Simulation summary

Hf2TaMoSi2 in Pmn21 by EV93 => computed energy band gap 0.00 eV
BaFeCoP2 in I-4m2, (100) slab, 3.7 Å thick film by HSE12s => computed energy band gap 0.00 eV
orthorhombic antiperovskite Ca3SiO in Pnma by PBE0 => computed energy band gap 1.19 eV [experimental value: band gap 0.87 eV (powder, diffuse reflectance)]
FeRu3Zn12 in Amm2 by HSE12s => computed energy band gap 0.00 eV
CoPt2Ni2Si4 in P3m1, (11-20) slab, 3.9 Å thick film by DFT-HSE06 => computed energy band gap 0.00 eV
Sc2Mn2PbSi in Imma by PBEsol+DMFT => computed energy band gap 0.00 eV
Ti2RuSi2, (100) film, about 9 Å thick (on the ordered crystal's own axes), with Ta for the outermost Ti by DFT-HSE06 => computed energy band gap 0.00 eV
Nb2Ni2GeSi in Pmc21 by DFT-PBEsol => computed energy band gap 0.00 eV
Zr2N2O in C2/m, (110) slab, 11.7 Å thick film by DFT-HSE06 => computed energy band gap 2.74 eV
Tl2Pd3Se4 in Fmmm, (001) surface, 12.0 Å film by HSEsol => computed energy band gap 1.15 eV
Y2MnAsO8 in I-4m2, (100) slab, 7.1 Å thick film by HISS => computed energy band gap 4.05 eV
Ti3RhZn2 in P4mm, (110) surface, 4.4 Å film by DFT-HSE06 => computed energy band gap 0.00 eV